Computed values

| formula | symmetry | system | theory | remark | result | lab value |
|---|---|---|---|---|---|---|
| Ba3SrBiSb | Imm2 | - | DFT (LDA) | - | atomic volume 39.6 Å3/atom | - |
| (11-20)-oriented wurtzite indium phosphide surface | - | 4.2 Å slab | vdW-DF-cx | - | calculated minimum direct band gap 2.045 eV | InP (P63mc): band gap = 1.42 eV (nanostructure, 300 K, photoluminescence) |
| (0001)-oriented β-tin nitride surface | - | 3.4 Å slab | DFT-PBEsol | - | surface energy per unit area 0.90 J m⁻² | - |
| YInAlN3 | P3m1 | - | AM05 | - | calculated width of the largest electronic gap close to EF 1.476 eV; calculated HOMO-LUMO energy gap ΔEHL 1.476 eV | - |
| (001)-oriented Ag2Al3 surface | C2/m | 10.0 Å slab | RPBE | - | density of states within about 0.2 eV of the Fermi energy 0.401 states/eV per atom | - |
| rock-salt SrO | Fm-3m | (001) surface, 10.4 Å film | HSE06@PBE | - | calculated E_gap 3.77 eV | bulk SrO (Fm-3m): band gap = 5.8 eV |
| CaSiTe3 | R3m | sheet, 1 layer | optB88-vdW | - | density of states within about 0.2 eV of the Fermi energy 0.708 states/eV per atom | - |
| (100)-oriented ruthenium monophosphide surface | Pnma | 5.5 Å slab | DFT-PBEsol | - | average nearest-neighbour interatomic distance 2.298 Å; separation of the film's two opposite outermost atomic planes 4.650 Å; minimum interatomic distance 2.296 Å | - |
| (010)-oriented ordered Ge0.5Si0.5O2 surface | Cc | 8.9 Å slab | DFT-PBE | - | calculated minimum direct band gap 4.093 eV | - |
| HfZr4TiN6 | Cm | Se substituting for N (site 4 of 6), 16.7% Se doping | optB88-vdW | - | density of states within about 0.4 eV of the Fermi energy 0.400 states/eV per atom | - |
| (11-20)-oriented NiAs-type chromium monotelluride surface | - | 6.2 Å slab | DFT-PBEsol | doubtful: it includes the strain energy of another functional's geometry | surface energy per unit area 0.72 J m⁻² | - |
| NbWS4 | P-6m2 | P substituting for S (next to 3 W), 1 in 16 | SevenNet-0 (machine-learned potential) | doubtful: it includes the strain energy of another functional's geometry | energy of substitution 0.82 eV | - |